When the (010) facet of S<sub>2</sub>Sc<sub>6</sub>Se<sub>3</sub>Si [C2/m] (11.2 Å film) is calculated with HSEsol (remark: doubtful: it includes the strain energy of another functional's geometry), the surface energy is 1.10 J/m2.
We ran DFT-r2SCAN on a Br<sub>Se</sub> center (next to 2 Ag, 3 Ca and 1 Y) in AgCa<sub>2</sub>Se<sub>4</sub>Y [P2/m] (1 in 16) and found that its lattice constant a is 7.170 Å, its lattice constant b is 4.154 Å, its lattice constant c is 7.179 Å, its mean distance from the doped site to its 6 nearest neighbours is 3.118 Å and its change in volume per atom is 0.089 %.
When a neutral Sr<sub>i</sub> center in Pd<sub>4</sub>Sb<sub>4</sub>Sr<sub>3</sub> [Immm] (33-atom cell, from the pure elements) is calculated with PET-MAD-S 1.6 (machine-learned potential), the formation energy is 1.05 eV.
When the (110) facet of AsNiO<sub>4</sub> [I4<sub>1</sub>md] (13.2 Å film) is calculated with HISS, the computed band gap is 2.01 eV.
When the (110) facet of InPd<sub>2</sub> [C2/m] (3.7 Å film) is calculated with DFT-HSE06, the work function is 4.27 eV.
When the (11-20) facet of Al<sub>5</sub>IrNi<sub>2</sub>Rh<sub>2</sub> [R3m] (4.2 Å film) is calculated with HSE12s, the density of states within about 0.2 eV of the Fermi level is 0.388 states/eV per atom.
We ran DFT (LDA) on In substituting for Hf (8-fold site) in Hf5Ge3 [P63/mcm] (1 in 20) (remark: doubtful: it includes the strain energy of another functional's geometry) and found that its substitution energy is 2.23 eV.
When MoV<sub>10</sub> [C2/m] is calculated with r²SCAN+D3(BJ)-ATM, the volume is 13.3 Å³/atom.
When an Y<sub>La</sub> center in AcLaRb<sub>2</sub>Se<sub>4</sub> [P2/m] (1 in 4) is calculated with DFT-r2SCAN, the computed widest gap near the Fermi level is 2.696 eV and the computed gap between filled and empty levels is 2.696 eV.
We ran r²SCAN+D3(BJ)-ATM on a two-dimensional crystal of Br<sub>2</sub>NbS<sub>2</sub> and found that its electron affinity is 3.99 eV.
We ran DFT-r2SCAN on a substitutional vanadium impurity at the Sc site in wolframite-type NbO<sub>4</sub>Sc (1 in 4) and found that its substitution energy is 3.41 eV.
We ran r²SCAN+rVV10 on a Ge<sub>Sb</sub> center in ClSbSe [R-3m] (1 in 8) (remark: doubtful: the moment doesn't fit the electron count, so bands are partly filled on this k-mesh) and found that its net spin moment of the cell is 0.852 μB and its largest spin moment on one atom is 0.172 μB.
We ran DFT-PBEsol on TiCo4Ge6 [I-42m] and found that its formation energy is -0.31 eV/atom.
We ran DFT-PBEsol on the (010) surface of Ba8Au2P [C2/m] (9.9 Å film) and found that its density of states within about 0.2 eV of the Fermi level is 1.160 states/eV per atom.
We ran DFT-HSE06 on a neutral F interstitial in BaOsCoO6 [P312] (27-atom cell) and found that its computed widest gap near the Fermi level is 0.783 eV, its computed gap between filled and empty levels is 0.295 eV, its net spin moment of the cell is 2 μB and its largest spin moment on one atom is 0.527 μB.
We ran PBEsol+D3 on the (010) facet of Br<sub>5</sub>P [Pbcm] (8.8 Å film) and found that its computed band gap is 1.93 eV.
We ran DFT-PBEsol on the (100) surface of Co3Cu4 [I4mm] (5.0 Å film) (remark: doubtful: the cells may differ in a second way, such as a distortion that only some of them made, so their differences needn't come from the stated change) and found that its surface energy is 2.11 J/m2.
We ran DFT-r2SCAN on Al<sub>2</sub>Ti<sub>3</sub>W<sub>3</sub> [R32] and found that its formation energy is -0.17 eV/atom.
We ran DFT-r2SCAN on the (010) facet of ordered Sn<sub>0.25</sub>Si<sub>0.25</sub>Ge<sub>0.5</sub> [Pmc2<sub>1</sub>] (21.3 Å film, hydrogen-capped) and found that its computed smallest direct gap is 0.490 eV.
We ran r²SCAN+SOC on a Cd<sub>In</sub> center (site 3 of 5) in Au<sub>4</sub>In<sub>5</sub>Sn<sub>3</sub> [Cm] (1 in 15) and found that its density of states within about 0.4 eV of the Fermi level is 0.319 states/eV per atom.
We ran DFT (LDA) on AgAsO<sub>4</sub>Zn [I-4] (remark: doubtful: it relaxed to a cell whose proportions differ from the given one's by over 8%) and found that its bulk modulus is 42 GPa.
When the (11-20) facet of Ge<sub>2</sub>HfO<sub>6</sub>Ti [R3m] (5.6 Å film) is calculated with DFT-HSE06, the ionization energy is 6.62 eV.
When the (100) facet of CsHgNaTe<sub>2</sub> [I-4m2] (7.1 Å film) is calculated with DFT-PBEsol, the surface energy is 0.33 J/m2.
We ran r²SCAN+SOC on the (001) facet of BiLuO<sub>4</sub> [P2/c] (10.8 Å film) and found that its ionization energy is 7.60 eV.
When the (110) facet of Pt<sub>2</sub>ScSi [Cmcm] (10.3 Å film) is calculated with DFT-r2SCAN, the surface energy is 1.99 J/m2.
We ran DFT-PBEsol on the (100) facet of IrSiSr [P4/nmm] (8.2 Å film) and found that its surface energy is 1.22 J/m2.
When a neutral W<sub>Cr</sub> center in AlCr<sub>4</sub>W [F-43m] (24-atom cell) is calculated with DFT-PBEsol, the density of states within about 0.4 eV of the Fermi level is 0.674 states/eV per atom.
When Ge2Mn2Yb (I4/mmm) is measured, the ordered moment is 3.03 μB (for Mn, at 10 K, by neutron diffraction, on a powder). We ran HISS on Ge<sub>2</sub>Mn<sub>2</sub>Yb [I4/mmm] and found that its density of states within about 0.2 eV of the Fermi level is 0.273 states/eV per atom, its spin polarisation near the Fermi level is 16.50 % and its largest spin moment on one atom is 3.836 μB.
We ran DFT (LDA) on the (10-10) surface of UPtAl [P-62m] (17.8 Å film) and found that its net magnetic moment is 0.69 μB/atom.
When Al<sub>16</sub>Ni<sub>15</sub>Si [Fm-3m] is calculated with PBEsol+DMFT, the largest lasting moment of a d shell in the paramagnet is 0.051 μB and the largest instantaneous moment of a d shell is 0.934 μB.
When CoGeTa [F-43m] is calculated with r²SCAN+rVV10, the computed widest gap near the Fermi level is 1.393 eV and the computed gap between filled and empty levels is 1.393 eV.
We ran DFT-r2SCAN on the (100) facet of NiRuScSi<sub>2</sub> [I-4m2] (11.5 Å film) and found that its surface energy is 2.25 J/m2.